First-principles data

At the LDA level, brownmillerite barium indium oxide (uniaxially strained by +2.4% along [100], zero transverse strain) shows a computed minimum direct band gap of 0.782 eV. In the lab, Ba2In2O5 (Ima2) shows an optical gap of 2.94 eV (at an unstated temperature, by diffuse reflectance spectroscopy, on a polycrystal).

According to HSE, Ba2ReH7 (Cm) (-1.6% (001) biaxial strain) has a computed minimum direct band gap of 2.690 eV.

At the M06-2X level, wurtzite indium monoantimonide ([1-100]–[0001] shear strain: +1.8%) shows a computed minimum direct band gap of 2.790 eV. When unstrained InSb (sphalerite, F-43m) is measured, the band gap is 0.18 eV (at Γ).

At the LDA level, strontium hafnium oxide (SrHfO3) (R-3c) shows a computed minimum direct band gap of 4.066 eV. When SrHfO3 (Pnma) is measured, the band gap is 6.1 eV (film, spectroscopic ellipsometry).

According to HSE, Ag2LaYSe4 (P2/m) has a computed minimum direct band gap of 2.804 eV.

At the HSE level, Ni3NCl2I (Pm) (remark: doubtful) shows a computed minimum direct band gap of 1.219 eV and a largest local magnetic moment (spin contribution) of 1.525 μ_B.

At the HSE level, ordered Cs0.25K0.25Rb0.5LiTe (I4mm) (biaxially strained by +1.5% in the (001) plane, cell otherwise fixed) shows a computed minimum direct band gap of 3.041 eV.

At the DD-RSH-CAM level, RbK2TlI4 (P2/m) shows a computed minimum direct band gap of 5.513 eV.

At the HSE level, SbNbO4 (Cmc2_1) (+0.8% (001) biaxial strain) shows a computed minimum direct band gap of 3.598 eV, an elastic strain energy of 1.259 meV atom⁻¹ and an average in-plane stress (tensile positive) of 1.777 GPa. In the lab, unstrained SbNbO4 (Pna21) shows a band gap of 3.1 eV (powder).

At the HSE level, Tl2SCl4IBr (I4mm) shows a computed minimum direct band gap of 2.528 eV.

At the HSE level, ordered PbCdS1.5Te0.5 (R3m) shows a computed minimum direct band gap of 1.714 eV.

According to HSE, AgPF4 (P4/mmm) has a computed minimum direct band gap of 3.192 eV.